DFT results

According to HSE06+D3, SnSc6Te10 in R-3m (+3% biaxial strain in the (0001) plane) has a mean atomic volume of 32 Å3/atom.

At the PET-MAD-S 1.6 (machine-learned potential) level, Al2Cu3AgIr2 in #160 shows a mean atomic volume of 13 Å3/atom.

At the DFT (PBEsol) level, GaSb2Se in C2/m (started as C2/m) shows a mean atomic volume of 30 Å3/atom.

At the DFT (PBEsol) level, Zr4NO in #109 (-3% uniaxial strain parallel to [001]) shows a mean atomic volume of 15 Å3/atom.

According to HSE06+D3, C6FI2N3O6 in C2 has a mean atomic volume of 17 Å3/atom.

According to PET-MAD-S 1.6 (machine-learned potential), Cd2Sn2SeTe3 in #12 has a mean atomic volume of 29 Å3/atom.

Measurements on C5H2BrI2N (P21/c) find a volume of 18.93 Å³/atom (299 K, diffraction). At the SevenNet-l3i5+D3(BJ) (machine-learned potential) level, C5H2BrI2N in P21/c shows a mean atomic volume of 18 Å3/atom.

At the optPBE-vdW level, HgAu2GeS4 in #121 shows a mean atomic volume of 24 Å3/atom.

Experimentally, UK2O4 (I4/mmm) has a volume of 17.62 Å³/atom (diffraction). According to SevenNet-0 (machine-learned potential), UK2O4 in #139 has a mean atomic volume of 18 Å3/atom.

At the DFT (PBEsol) level, GaCu8 in #139 (-1% uniaxial strain parallel to [001]) shows a mean atomic volume of 12 Å3/atom.

According to SevenNet-0 (machine-learned potential), GaZn2AgO4 in #5 has a mean atomic volume of 13 Å3/atom.

At the SevenNet-l3i5 (machine-learned potential) level, Al3Co4Ti2 in #164 shows a mean atomic volume of 13 Å3/atom.

At the r2SCAN+rVV10 level, SnCuSi2O6 in #148 shows a mean atomic volume of 10 Å3/atom.

In the lab, unstrained Ti3NiS6 (R-3) shows a volume of 16.95 Å³/atom (diffraction). At the GFN1-xTB (tight binding) level, Ti3NiS6 in R-3 (-0.8% biaxial strain in the (0001) plane) (remark: doubtful: it relaxed to a cell whose proportions differ from the given one's by over 8%) shows a mean atomic volume of 17 Å3/atom.

According to DFT (PBEsol), PdMoTiHf in #99 (+2.4% isotropic strain within the (001) plane) has a mean atomic volume of 17 Å3/atom.

In the lab, GaAgSe2 (I-42d) shows a volume of 24.26 Å³/atom (diffraction). At the DFT (PBEsol) level, GaAgSe2 in #115 shows a mean atomic volume of 24 Å3/atom.

At the MACE-MPA-0 (machine-learned potential) level, InCuCo in #107 (at a pressure of 4 GPa) shows a mean atomic volume of 14 Å3/atom.

At the DFT (PBEsol) level, MnNa2S2 in #72 (remark: not the ground state) shows a mean atomic volume of 21 Å3/atom.

According to r2SCAN+D3(BJ), Sn3Ti2S2Se8 in #156 has a mean atomic volume of 24 Å3/atom.

At the PET-OMat-S+D3(BJ) (machine-learned potential) level, MoMgBa2O6 in #123 (P4/mmm-ordered, unlike-pair fraction 67%) shows a mean atomic volume of 14 Å3/atom.

At the PET-OMat-S (machine-learned potential) level, Al6CuRu2 in #15 (-0.5% uniaxial strain parallel to [010]) shows a mean atomic volume of 17 Å3/atom.

According to SevenNet-0+D3(BJ) (machine-learned potential), BiTiBaNaO6 in #216 (+1% isotropic strain within the (001) plane) has a mean atomic volume of 14 Å3/atom.

According to rVV10, TiP-type HfAs has a mean atomic volume of 21 Å3/atom.

According to DFT (PBEsol), Sc2Ni6B in Fm-3m has a mean atomic volume of 12 Å3/atom.